Calculated properties

Compound; Symmetry; Case; Theory; Remark; Result; expt.
InAl3P2As2; Cm; -; LDA; -; calculated minimum direct energy gap 1.570 eV; -
MgGaAs; C2; (100) surface, 11.1 Å film; PBEsol; doubtful: the gap is so narrow that the bands may be crossed or inverted; calculated minimum direct energy gap 0.221 eV; -
(11-20) CsYSnCl6 surface; P312, no. 149; 10.8-Å-thick slab; HSE06; -; calculated minimum direct energy gap 4.700 eV; -
ordered Hg0.4Zn0.6Te; R3m, no. 160; -; r2SCAN; -; calculated minimum direct energy gap 0.529 eV; -
InAl2P2As; -; (100) film, about 8 Å thick (on the ordered crystal's own axes), with N for the outermost As; sX-LDA; -; calculated minimum direct energy gap 0.733 eV; -
(010) ordered GaP0.8Sb0.2 surface; Cm, no. 8; 3.9-Å-thick slab; HSE12; -; calculated minimum direct energy gap 2.805 eV; -
(010) Rb2CaSn2Se4 surface; C2/m, no. 12; 6.2-Å-thick slab; HSE06; doubtful: the cell's symmetry or starting geometry may have kept it from a lower structure; calculated minimum direct energy gap 2.324 eV; -
Rb2TeCl6 (rubidium hexachlorotellurate); I4/m, no. 87; (101) surface plane, 17.7-Å-thick slab; WC; -; calculated minimum direct energy gap 2.828 eV; -
CaSn2Te3; -; (001) film, ~13 Å thick ({110} of the parent cubic lattice); LDA; -; calculated minimum direct energy gap 0.340 eV; -
Cu2GeS3; Cmc21; (110) surface, 11.1 Å film; HISS; -; calculated minimum direct energy gap 2.514 eV; bulk Cu2GeS3 (Cc): band gap = 1.59 eV (exciton photoluminescence)
(001) BeTlBr3 surface; C2/m, no. 12; 5.4-Å-thick slab; HISS+SOC; -; calculated minimum direct energy gap 4.874 eV; -
(010) SrN6 surface; Fddd, no. 70; 11.5-Å-thick slab; HSE06; -; calculated minimum direct energy gap 4.937 eV; -
AuInTe2; I-42m, no. 121; -; r2SCAN; -; calculated minimum direct energy gap 1.464 eV; -
(100) RbICl surface; P-1, no. 2; 13.7-Å-thick slab; HSE06; -; calculated minimum direct energy gap 2.958 eV; -
HfSn2Se6; P-31m, no. 162; sheet, 3 layers thick; PBEsol; -; calculated minimum direct energy gap 0.438 eV; -
Cs5CuAs2; R-3m, no. 166; -; r2SCAN; -; calculated minimum direct energy gap 1.398 eV; -
LaYO3 (lanthanum yttrium oxide); P6/mmm, no. 191; (10-11) surface plane, 16.2-Å-thick slab; HSE06; -; calculated minimum direct energy gap 3.413 eV; -
(11-20) Cd3Zn2Se2Te3 surface; R3m, no. 160; 6.5-Å-thick slab; HISS; -; calculated minimum direct energy gap 2.631 eV; -
MgZn2O3; Cc, no. 9; -; PBEsol; -; calculated minimum direct energy gap 1.448 eV; MgZn2O3 (alloy, P63mc): band gap = 3.99 eV (film, optical transmission)
Ca6Sn2O; P-3m1, no. 164; -; HISS; -; "calculated minimum direct energy gap 0.531 eV; hole effective mass (harmonic mean over directions) 0.207 m_0"; -
FrSeO2F; P2_1/m, no. 11; -; HSE06; -; calculated minimum direct energy gap 5.376 eV; -
(10-10) Pb4Cd2Se5Te surface; P-3m1, no. 164; 3.7-Å-thick slab; HSE06; -; calculated minimum direct energy gap 1.683 eV; -
wolframite-type gallium niobate; -; -; PBEsol; -; calculated minimum direct energy gap 3.247 eV; -
(100) CdZn2SSe2 surface; I-4m2, no. 119; 10.0-Å-thick slab; BLYP; -; calculated minimum direct energy gap 1.462 eV; -